Calculated properties

Task: estimate the AM05 result for Li2ClBr (space group P-4m2) (at 2 GPa).
Answer: calculated band-gap energy 5.5 eV

Q: What does WC give for Ru₂TaV₃ (space group P4/mmm)?
A: The calculated band-gap energy is 0.0 eV.

Task: estimate the DD-PBE0 result for sphalerite (zinc(II) sulfide) (+1% biaxial strain in the (110) plane).
Answer: calculated band-gap energy 3.3 eV
When unstrained ZnS (cubic, F-43m) is measured, the band gap is 3.67 eV (298 K).

Q: What does SCAN+rVV10 give for Tl2H2I3Br (space group Fmm2) (+1% biaxial strain in the (001) plane)?
A: The calculated band-gap energy is 2.1 eV.

Task: estimate the HISS result for CrRbKH₅ (space group Pmmm) (remark: not the ground state).
Answer: calculated band-gap energy 3.9 eV

Task: estimate the r2SCAN result for ThCr2Si2-type Co₂ScSi₂.
Answer: calculated band-gap energy 0.0 eV

Q: What does evGW@r²SCAN give for InBa₂O₃Br (space group P4/nmm) (+1% biaxial strain in the (001) plane)?
A: The calculated band-gap energy is 3.6 eV.

Q: What does HSE06 give for Au₃Nb₄ (space group P6/mmm)?
A: The calculated band-gap energy is 0.0 eV.

Q: What does r2SCAN give for SnKAs (space group P3m1)?
A: The calculated band-gap energy is 0.7 eV.
Experiment gives SnKAs (P63mc) an optical gap of 0.65 eV (from a Tauc plot for an indirect gap, at an unstated temperature, by diffuse reflectance).

Task: estimate the GW (G₀W₀@PBE) result for hexagonal cadmium(II) selenide.
Answer: calculated band-gap energy 1.3 eV
Experiment gives it a band gap of 1.7 eV (300 K).

Q: What does GW (G₀W₀@PBE) give for ScC₂ (space group P6/mmm)?
A: The calculated band-gap energy is 0.0 eV.

Q: What does HISS give for Zr3PtSe8 (space group P-3m1)?
A: The calculated band-gap energy is 0.8 eV.

Q: What does r2SCAN give for ZnCd₄Se₂Te₃ (space group Imm2)?
A: The calculated band-gap energy is 1.0 eV.

Task: estimate the rVV10 result for CuNCO (space group Cmcm).
Answer: calculated band-gap energy 1.6 eV

Q: What does PBEsol give for RuYSi (space group P4/nmm) (on the lattice of YNiSi)?
A: The calculated band-gap energy is 0.0 eV.

Q: What does evGW0@r²SCAN give for PbAg₂SrCl₆ (space group R3̄)?
A: The calculated band-gap energy is 5.4 eV.

Task: estimate the LDA result for Cd₅OSe₄ (space group I4̄m2) (remark: doubtful: the gap is so narrow that the bands may be crossed or inverted).
Answer: calculated band-gap energy 0.1 eV

Task: estimate the HSE06 result for Mg2CdZnO4 (space group R3m).
Answer: calculated band-gap energy 3.1 eV

Task: estimate the r2SCAN result for PdNiSi2 (space group P4/mmm) (on the lattice of PdNiGa2).
Answer: calculated band-gap energy 0.0 eV

Task: estimate the r²SCAN+D3(BJ) result for AlB₃N₄ (space group P4̄m2) (+3.6% biaxial strain in the (001) plane).
Answer: calculated band-gap energy 3.6 eV

Q: What does r²SCAN+SOC give for SiGe₂ (space group P3̄m1)?
A: The calculated band-gap energy is 0.7 eV.

Task: estimate the HSE06 result for mercuric selenide (space group C2/m) (remark: doubtful).
Answer: calculated band-gap energy 0.4 eV
Measurements on HgSe (F-43m) find a band gap of 0.0 eV (zero-gap material).

Q: What does rVV10 give for lithium iodide (space group P3̄m1) (-1% uniaxial strain along [1-100])?
A: The calculated band-gap energy is 3.8 eV.
Experiment gives unstrained LiI (NaCl structure, Fm-3m) a band gap of 6.1 eV.

Task: estimate the PBEsol result for MgCu2SiSe4 (space group Pmn21).
Answer: calculated band-gap energy 0.9 eV

Task: estimate the HSE06+D3 result for SiSSe (space group C2/m) (at 4 GPa).
Answer: calculated band-gap energy 2.7 eV

Task: estimate the r²SCAN+rVV10 result for Hf₂Hg₃Cs₂S₈ (space group P1̄).
Answer: calculated band-gap energy 2.4 eV

Q: What does LDA+SOC give for CoW (space group Pmma) (+1.5% biaxial strain in the (001) plane)?
A: The calculated band-gap energy is 0.0 eV.

Q: What does HISS give for PbSiP₂ (space group I4̄2d) (on the lattice of CdSiP2)?
A: The calculated band-gap energy is 0.0 eV.

Task: estimate the HSE06 result for SrGa4O7 (space group C2/c) (-0.8% uniaxial strain along [001]).
Answer: calculated band-gap energy 4.3 eV

Q: What does PBEsol give for Cu₂BaSiS₄ (space group I4̄2m) (on the lattice of SrCu2SiS4)?
A: The calculated band-gap energy is 1.1 eV.

Task: estimate the PBEsol+SOC result for Cd₂SrO₃ (space group Cmmm) (on the lattice of SrCu2O3).
Answer: calculated band-gap energy 0.0 eV

Q: What does HSE06 give for Pd₈Zr (space group I4/mmm)?
A: The calculated band-gap energy is 0.0 eV.